DFT results

formula; space group; case; theory; result; measured
Mo₃Nb₂Ta; P4/mmm, No. 123; at the lattice parameters of TaW₂Mo₃; GGA-PBEsol; (ρλ)_c 7.079 10⁻¹⁶ Ω m²; -
CdZn₃STe₃; Cm, No. 8; -; Stillinger-Weber (force field); "polycrystalline shear modulus in the Voigt-Reuss-Hill approximation 26.33 GPa; Young's modulus (Voigt–Reuss–Hill average) 69.54 GPa; ω_max(Γ) of the simulation cell 412.3 cm-1; mixing enthalpy with respect to I4̄2m Zn₄STe₃ and I4̄2m Cd₄STe₃ 7.176 meV per atom; Hill-averaged Poisson ratio 0.321; vL (polycrystal) 4.260 km/s"; -
AlGaN₂; Pmc2₁, No. 26; (001) in-plane biaxial strain of -2%; r²SCAN; "energy relative to the unstrained structure 13.54 meV per atom; average in-plane normal stress (+ tensile, − compressive) -10.05 GPa"; -
Al2NP; Pmc21; at 12 GPa; r²SCAN; "lowest Γ-point phonon frequency excluding acoustic modes (imaginary reported as negative) 131.6 cm-1; average κL at 300 K 68.45 W/(m·K); mean κ_lat of the monoisotopic crystal at T = 300 K 68.47 W/(m·K)"; -
Pb₂SSe; C2/m, No. 12; (001) plane strained biaxially by -3%, remaining dimensions unchanged; PET-OMAD-S (machine-learned potential); lowest Γ-point phonon frequency excluding acoustic modes (imaginary reported as negative) 46.25 cm-1; -
orthorhombic MgSiN2; Pna21; -; HSE; calculated Eg 5.53 eV; band gap 5.6 eV (wurtzite-type superstructure, orthorhombic, powder, X-ray absorption and emission spectroscopy)
I4BrF3; Imm2; -; PET-MAD-S 1.6+D3(BJ) (machine-learned potential); cell volume per atom 30.5 Å3/atom; -
ZnCsSbBr₆; P312, No. 149; -; r²SCAN; cell volume per atom 39.3 Å3/atom; -
Ag₃Zr; P6₃/mmc, No. 194; -; GGA-PBEsol; formation energy per atom 0.00 eV atom⁻¹; -
HP1-SiS2; P21/c; +0.8% uniaxial strain along [010]; HSE06+D3; calculated direct band gap 4.556 eV; -
RuIrCaGe₂; I4̄m2, No. 119; -; HISS; lowest Γ-point phonon frequency excluding acoustic modes (imaginary reported as negative) 141.0 cm-1; -
MoP2; C2/m; -; r²SCAN; "electron-phonon interaction constant lambda 0.332; electron mean free path (EMFP) at 300 K 6.595 nm"; -